[DFT-PBEsol] SnZnSeTe [R3m, No. 160]: cell parameter a = 4.067 angstrom, length of lattice vector c = 20.67 angstrom, crystallographic density D_x = 6.571 g cm⁻³, mean nearest-neighbour distance = 2.782 angstrom, separation of the closest pair of atoms = 2.572 angstrom
[BLYP+D3] ordered In₀.₅Al₀.₅N [Cm, No. 8], (010) facet, 6.6 Å thick: calculated direct gap E_g,dir = 1.258 eV; vs lab value: In0.5Al0.5N (alloy, wurtzite, P63mc): optical gap = 2.56 eV (film, sputtered on sapphire, degenerate n-type 10^20-10^21 cm-3, Burstein-Moss shifted)
[PBE0@PBE] ordered Cd₀.₅Zn₀.₅Se [Cm, No. 8]: calculated band gap = 2.48 eV; vs lab value: Cd0.5Zn0.5Se (alloy, F-43m): band gap = 2.1 eV (experimental value quoted from Adachi's 2009 compilation)
[SCAN] hcp Mg, substitutional Ag dopant, site fraction 1/36 (remark: doubtful: it includes the strain energy of another functional's geometry): energy of substitution = -0.45 eV
[PET-MAD-S 1.6 (machine-learned potential)] MgAg [R3̄m, No. 166], (101̄0) facet, 4.3 Å thick: surface energy per unit area = 0.87 J/m2
[DFT-PBEsol] FePt [R3̄m, No. 166], (112̄0) facet, 8.1 Å thick: density of electronic states g(E) within roughly 0.2 eV on either side of the Fermi level = 0.908 states/eV per atom, spin polarization P close to the Fermi level = -55.67 %, highest spin moment of any atom = 3.055 Bohr magnetons
[DFT-r2SCAN] RhCo [R3̄m, No. 166], (101̄0) facet, 5.3 Å thick: WF = 4.61 eV
[RPBE] rock-salt InP [Fm-3m], O substituting for P, 1 in 16 (remark: doubtful: it includes the strain energy of another functional's geometry): energy of substitution = -2.18 eV
[DFT-PBEsol] CdHgSTe [P3m1], (11-20) surface, 8.7 Å film: calculated direct gap E_g,dir = 1.025 eV
[DFT-PBEsol] SnO₂ [P3₁21, No. 152]: calculated direct gap E_g,dir = 1.784 eV; vs lab value: SnO2 (rutile, P42/mnm): band gap = 3.7 eV
[DFT-PBEsol] NaTl-type LiGa, neutral vacancy on the Li sublattice, simulation box of 32 atoms: density of electronic states g(E) within roughly 0.4 eV on either side of the Fermi level = 0.103 states/eV per atom
[vdW-DF-cx] HfO₂ [P4₂/nmc, No. 137], (100) facet, 9.0 Å thick (remark: doubtful: it includes the strain energy of another functional's geometry): surface energy per unit area = 1.91 J/m2
[DFT-PBE] Mg4Ge2SnSiN8 [P1]: mean nearest-neighbour (NN) distance of tin for a coordination number of 4 = 2.063 angstrom
[DFT-r2SCAN] wurtzite AlP, (101̄0) facet, 16.7 Å thick: surface energy per unit area = 0.92 J/m2
[DFT-PBEsol] In₃PAs₂ [P3m1, No. 156], (112̄0) facet, 8.5 Å thick: ionization potential = 5.01 eV
[DFT-PBE] ordered Sb₂Se₁.₅Te₁.₅ [C2/m, No. 12], (010) facet, 4.1 Å thick: ionization potential = 5.06 eV
[DFT (LDA)] ThCr2Si2-type YIr₂Si₂, (100) facet, 8.0 Å thick (remark: doubtful): density of electronic states g(E) within roughly 0.2 eV on either side of the Fermi level = 0.585 states/eV per atom
[DFT-PBE] InAs, slab cut parallel to the (110) plane, ~13 Å thick, outermost As replaced by P: mean nearest-neighbour distance = 2.622 angstrom, vertical height h between the lowest and highest atoms = 11.17 angstrom, substituent–host NN distance in the slab = 2.578 angstrom
[DFT-PBE] CoNiSi₄ [P4/mmm, No. 123], (101) facet, 12.3 Å thick: WF = 4.90 eV
[DFT-PBE] LaAu₂Sn [Fm3̄m, No. 225]: volume = 24.0 Å³/atom
[DFT-PBE] InYAl2N4 [P3m1], (11-20) surface, 8.5 Å film: conduction band minimum below the vacuum level = 3.05 eV
[DFT-PBEsol] BN, Si substitutional on B in a sheet, at an equibiaxial in-plane strain of +1.6%, 1 of every 16 replaced: net μ_spin per cell = 1 Bohr magnetons, highest spin moment of any atom = 0.241 Bohr magnetons
[SevenNet-0 (machine-learned potential)] PtAu [P4/mmm, No. 123]: volume = 16.8 Å³/atom
[DFT-r2SCAN] Zr₂Al [I4/mcm, No. 140], (101) facet, 8.5 Å thick: density of electronic states g(E) within roughly 0.2 eV on either side of the Fermi level = 1.070 states/eV per atom
[DFT (LDA)] CsCl-type LiHg [Pm3̄m, No. 221], neutral H in an interstitial position, simulation box of 32 atoms: density of electronic states g(E) within roughly 0.4 eV on either side of the Fermi level = 0.300 states/eV per atom
[DFT (LDA)] GeSe₂ [I4̄2d, No. 122], neutral vacancy on the Se sublattice, simulation box of 24 atoms (remark: doubtful: it relaxed to a cell whose proportions differ from the given one's by over 8%): calculated largest gap near E_F = 0.824 eV, calculated gap between the highest occupied and lowest unoccupied levels = 0.824 eV; vs lab value: undoped GeSe2 (amorphous): optical gap = 2.2 eV (optical absorption)
[r2SCAN+D3(BJ)] WSeS [P3̄m1, No. 164], neutral vacancy on the S sublattice (site 2 of 2), simulation box of 36 atoms: average nearest-neighbor outward relaxation at the defect site = -0.026 angstrom, displacement d_max of the most displaced host atom = 0.049 angstrom
[AM05] wurtzite BeTe, neutral native Be interstitial, supercell size: 48 atoms, chemical potential limit: Be-rich (remark: doubtful: it includes the strain energy of another functional's geometry): formation energy = 3.69 eV
[DFT-HSE06] PtS2 [P-3m1], sheet, 1 layer: conduction band minimum below the vacuum level = 4.37 eV
[DFT-r2SCAN] Sr₂PdO₃ [Immm, No. 71]: volume = 15.1 Å³/atom; vs lab value: volume = 15.05 Å³/atom (diffraction)
[DFT-PBEsol] beta-Cu2HgI4 [I-42m], (101) surface, 16.2 Å film: ionization potential = 5.16 eV
[DFT-HSE06] GeSi3 [P3m1], neutral Ge vacancy (site 1 of 3), 48-atom cell (remark: doubtful: the moment doesn't fit the electron count, so bands are partly filled on this k-mesh): calculated gap between the highest occupied and lowest unoccupied levels = 0.000 eV, net μ_spin per cell = 1 Bohr magnetons, highest spin moment of any atom = 0.169 Bohr magnetons